[r2SCAN meta-GGA] MgIrCuGa (F4̄3m, #216): density = 10.36 g/cm³, mean distance to the nearest neighbour = 2.631 Å, lattice constant a = 6.075 Å, mean distance from the Ir site to its 8 nearest neighbours = 2.631 Å
[r2SCAN meta-GGA] K2NaIrH6 (Fm-3m), +1.6% biaxial strain in the (110) plane: density = 3.764 g/cm³, mean distance to the nearest neighbour = 1.980 Å, shortest distance from Ir to its first shell of neighbours = 1.684 Å, longest distance from Ir to its first shell of neighbours = 1.685 Å, strain normal to the (110) plane = -0.789 %
[HSE06 hybrid DFT] Ba₂InPO₆ (Fm3̄m, #225), (001) plane strained biaxially by +2.25%: density = 6.831 g/cm³, mean distance to the nearest neighbour = 2.003 Å, shortest distance from Ba to its first shell of neighbours = 2.803 Å, longest distance from Ba to its first shell of neighbours = 2.855 Å, strain normal to the (001) plane = -1.831 %
[GGA-PBEsol] LuOs₂Si₂ (I4/mmm, #139): density = 12.66 g/cm³, mean distance to the nearest neighbour = 2.525 Å, lattice constant a = 4.098 Å, lattice constant c = 9.558 Å, mean distance from the Lu site to its 16 nearest neighbours = 3.141 Å [measured: a = 4.12, c = 9.573 Å]
[HSE06 hybrid DFT] In₄Al₃GaO₁₂ (P1̄, #2): density = 6.707 g/cm³, mean distance to the nearest neighbour = 1.956 Å, lattice constant a = 5.064 Å, lattice constant b = 5.256 Å, lattice constant c = 7.459 Å, mean distance from the In site to its 8 nearest neighbours = 2.338 Å
[r2SCAN meta-GGA] Ta2GaC (R3m): density = 13.03 g/cm³, mean distance to the nearest neighbour = 2.332 Å, lattice constant a = 3.087 Å, lattice constant c = 20.55 Å, mean distance from the Ta site to its 3 nearest neighbours = 2.178 Å [measured: Ta2GaC (P63/mmc): density 13.01 g/cm³ (X-ray diffraction)]
[r2SCAN meta-GGA] CuHg₂InTeS₃ (P1, #1): density = 6.509 g/cm³, mean distance to the nearest neighbour = 2.427 Å, lattice constant a = 5.915 Å, lattice constant b = 5.935 Å, lattice constant c = 7.133 Å, mean distance from the In site to its 4 nearest neighbours = 2.576 Å
[HSE06 hybrid DFT] Mg₂Sb₂S₄BrCl (Cm, #8): density = 3.789 g/cm³, mean distance to the nearest neighbour = 2.509 Å, lattice constant a = 12.71 Å, lattice constant b = 3.793 Å, lattice constant c = 9.742 Å, β of the conventional cell = 91.15 °
[r2SCAN meta-GGA] CaNi₂Si (Pmmn, #59): density = 4.583 g/cm³, mean distance to the nearest neighbour = 2.448 Å, lattice constant a = 3.950 Å, lattice constant b = 6.368 Å, lattice constant c = 5.346 Å, mean distance from the Ca site to its 14 nearest neighbours = 3.182 Å
[HSE06 hybrid DFT] Cs₂Cu₂TeSe (Pm, #6): density = 4.054 g/cm³, mean distance to the nearest neighbour = 2.795 Å, mean distance from Se to its 2 nearest neighbours = 2.283 Å, mean distance from Te to its 2 nearest neighbours = 2.455 Å
[r2SCAN meta-GGA] Mg₃Hf₃NiPd₅ (Cmm2, #35), under 16 GPa: density = 10.96 g/cm³, mean distance to the nearest neighbour = 2.630 Å, shortest distance from Mg to its first shell of neighbours = 2.619 Å, change in volume = -11.19 %
[r2SCAN meta-GGA] Cs₂MgZnAg₂Se₄ (C222, #21): density = 4.928 g/cm³, mean distance to the nearest neighbour = 2.748 Å, lattice constant a = 6.254 Å, lattice constant b = 14.52 Å, lattice constant c = 6.583 Å, mean distance from Mg to its 4 nearest neighbours = 2.586 Å
[r2SCAN meta-GGA] full-Heusler FeCo₂Ge, uniaxial [110] strain of -1.2%: density = 8.864 g/cm³, mean distance to the nearest neighbour = 2.456 Å, shortest distance from Ge to its first shell of neighbours = 2.455 Å, longest distance from Ge to its first shell of neighbours = 2.476 Å, mean transverse strain = 0.361 %
[r2SCAN meta-GGA] Ba₂ZrGeO₆ (Fm3̄m, #225): density = 6.712 g/cm³, mean distance to the nearest neighbour = 2.138 Å, lattice constant a = 8.087 Å, mean distance from the Ge site to its 6 nearest neighbours = 1.936 Å
[r2SCAN meta-GGA] Ba₃Fe₂S₆ (I4/mmm, #139) (remark: not the ground state): density = 4.242 g/cm³, mean distance to the nearest neighbour = 2.574 Å, lattice constant a = 4.732 Å, lattice constant c = 25.04 Å, mean distance from the Fe site to its 5 nearest neighbours = 2.393 Å
[HSE06 hybrid DFT] Ba₂Ra₄As₃I₃ (P1̄, #2): density = 5.511 g/cm³, mean distance to the nearest neighbour = 3.424 Å, lattice constant a = 8.537 Å, lattice constant b = 8.538 Å, lattice constant c = 8.978 Å, mean distance from Ra to its 3 nearest neighbours = 3.353 Å